First-principles data

Crystal  Symmetry  Case  Method  Remark  Result  lab value
barium nickel niobium oxide (Ba3NiNb2O9)  P-3m1  -  HSE  -  net magnetization 0.1 Bohr magnetons per atom  saturation moment per atom = 0.1467 μB (polycrystal, in a saturating field, 1.4 K, high-field DC magnetization)
lithium lutetium niobium oxide (LiLu2NbO6)  P21/c  ε_biax = +0.8% in the (010) plane  SevenNet-l3i5 (machine-learned potential)  -  E_strained − E_unstrained 0.707 meV/atom; half-trace of the in-plane stress tensor (compression negative) 1.157 GPa  -
intermetallic TiNb6In  Amm2  pressure: 4.5 GPa  GGA-PBEsol  -  average volume per atom 17 Å³/atom  -
Hf4Cr3C2N5  R3m  -  SevenNet-0 (machine-learned potential)  without LO-TO splitting  maximum zone-center phonon frequency (no LO-TO splitting) 634 cm-1  -
La4SnPbO10  P2/m  +4.5% uniaxial strain along [010], other dimensions held  HSE  -  electron effective mass m* 0.44 m0  -
sodium cadmium fluoride (NaCdF3)  R3c  fixed NaHgF3 cell  PET-MAD-S 1.6 (machine-learned potential)  -  incompressibility 46 GPa  -
Cr3FeCo4  I4/mmm  -  GGA-PBEsol  doubtful  aggregate shear-wave velocity VS 4.111 km/s; ΘD (elastic) 622.7 K  -
intermetallic Mo2RuCo5  Amm2  -  GGA-PBEsol  -  average volume per atom 12 Å³/atom  -
TaTi2  Fd-3m  -  GGA-PBEsol  -  average volume per atom 17 Å³/atom  -
tantalum iron boride (TaFe2B)  Cmcm  -  HSE  doubtful  average volume per atom 12 Å³/atom  -
HgSbP  R3m  -  DFT-LDA  doubtful: it includes the strain energy of another functional's geometry  enthalpy of formation 0.2 eV/atom  -
Sr2RuAlO6  Fm-3m  -  MACE-MPA-0 (machine-learned potential)  not the ground state  lowest zone-center optical phonon frequency (negative if imaginary) -32.67 cm-1  -
yttrium zinc nitride (Y3ZnN)  P4/mmm  -  N12-SX  -  calculated band gap Eg 0.0 eV  -
Pd6CoIn2  C2/m  -  GGA-PBEsol  -  net magnetization 0.2 Bohr magnetons per atom  -
intermetallic AgCuAl4  C2/m  -  HSE  -  DOS within ~0.2 eV of EF 0.304 states/eV per atom  -
Li2MgCdAs2  P-4m2  -  r²SCAN  -  elastic stiffness c13 28.48 GPa; elastic stiffness c33 96.99 GPa; elastic stiffness c44 38.86 GPa; Voigt-Reuss-Hill Poisson ratio ν_VRH 0.210; speed of sound (longitudinal, polycrystalline) 4.950 km/s; aggregate shear-wave velocity VS 3.000 km/s  -
copper indium selenide (CuInSe2)  Ima2  Ima2 ordering  r²SCAN  -  calculated density 5.684 g/cc; nearest-neighbor distance averaged over all atoms 2.459 angstrom; lattice constant a 8.209 angstrom; length of lattice vector b 8.220 angstrom; c lattice constant 11.65 angstrom  CuInSe2 (chalcopyrite, I-42d): density = 5.77 g/cm³
Y3O4Br  P4/mmm  -  r²SCAN  doubtful: the cell is unstable against strain in DFT  elastic stiffness c11 189.9 GPa; elastic stiffness c12 65.06 GPa; elastic stiffness c13 18.18 GPa; elastic stiffness c33 88.79 GPa; elastic stiffness c44 -9.19 GPa  -
C11H12FIN4O3  P1  at 0.5 GPa  r2SCAN+rVV10  -  electron effective mass m* 1.74 m0  -
beryllium mercury zinc selenide (Be2HgZn2Se5)  R3m  ε_[11-20] = +0.75%, uniaxial  r²SCAN  -  hole eff. mass (directional harmonic avg.) 0.487 m0; E_strained − E_unstrained 0.260 meV/atom; uniaxial stress (+ tensile, − compressive) 0.559 GPa  -
CO2  Cmce  -  BEEF-vdW  -  average volume per atom 16 Å³/atom  CO2 (Pa-3): volume = 14.82 Å³/atom (150 K, diffraction)
scandium tantalum carbide (Sc2TaC2)  C2/c  -  r²SCAN  -  DOS within ~0.2 eV of EF 0.356 states/eV per atom  -
magnesium lithium aluminum telluride (Mg2LiAlTe4)  I-42m  -  HSE  -  calculated band gap Eg 3.3 eV  -
Al4B3Sb7  Imm2  -  PET-OMat-S (machine-learned potential)  -  ΘD (elastic) 317.1 K  -
C4H12CuN2O6  C2/c  -  vdW-DF-C09  -  largest local magnetic moment (spin contribution) 0.564 Bohr magnetons  -
potassium tantalum bromide (K2TaBr6)  Fm-3m  -  GGA-PBEsol  -  DOS within ~0.2 eV of EF 0.852 states/eV per atom  -
intermetallic Ni2Co3In3  P-62m  -  PET-OMat-S (machine-learned potential)  -  enthalpy of formation 0.2 eV/atom  -
calcium europium iron silicide (CaEuFe4Si4)  Cmmm  ε_biax = -1% in the (010) plane  GGA-PBEsol  -  longest Fe bond length in the first coordination shell 2.257 angstrom; perpendicular strain ε⊥ along the (010) normal 1.223 %  -
Ti6RuTeSe  P-6  -  MS-B86bl  -  calculated band gap Eg 0.0 eV  -
tin platinum oxide (SnPt2O6)  C2/m  -  r2SCAN+D3(BJ)  doubtful  electron effective mass m* 0.97 m0  -
L10-ordered FeAu  -  -  r²SCAN  -  DOS within ~0.2 eV of EF 0.563 states/eV per atom; mean Fermi speed 5.122 10⁵ m/s; spin polarisation near the Fermi level -56.38 %; polycrystalline shear modulus in the Voigt-Reuss-Hill approximation 48.39 GPa; VRH-averaged elastic modulus E 131.8 GPa; elastic stiffness c11 220.4 GPa  -
yttrium tin bismuth sulfide (Y4SnBiS2)  P2/m  -  HSE  -  ΘD (elastic) 293.9 K  -